Calculated properties

At the LDA level, antifluorite K2O (+1.6% uniaxial strain along [111]) shows a V/N of 20 Å³/atom. As measured, unstrained K2O (Fm-3m) has a volume of 22.22 Å³/atom (diffraction).
According to SevenNet-l3i5 (machine-learned potential), alpha′-NaO5V2 has a V/N of 13 Å³/atom. As measured, NaO5V2 (Pmmn) has a volume of 12.25 Å³/atom (295 K, diffraction).
At the PET-OMAD-S (machine-learned potential) level, GeIrPtSi [Pm, monoclinic] shows a V/N of 15 Å³/atom.
At the PBE level, NbSe8Ta [P422, tetragonal] shows a V/N of 23 Å³/atom.
According to PBE+U, Cu2MnF8 [P21/c] has a V/N of 12 Å³/atom.
At the PBE level, GeMo2Si7W2 [P4mm, tetragonal] (-1.2% biaxial strain in the (001) plane) shows a V/N of 14 Å³/atom.
At the SevenNet-l3i5 (machine-learned potential) level, CGeSiSn [P3m1, trigonal] shows a V/N of 19 Å³/atom.
At the MACE-MPA-0 (machine-learned potential) level, RhCo [P3m1] (P3m1 order with 38% unlike pairs) shows a V/N of 13 Å³/atom.
At the r²SCAN level, zinc-blende BrLi shows a V/N of 25 Å³/atom. In the lab, BrLi (Fm-3m) shows a volume of 20.81 Å³/atom (diffraction).
According to PBE+U, RbMnSn3O8 [Cm] has a V/N of 14 Å³/atom.
At the LDA level, CGa2O [P3m1, trigonal] shows a V/N of 12 Å³/atom.
According to PBE, FH6NaO6S [R3, rhombohedral] has a V/N of 9 Å³/atom.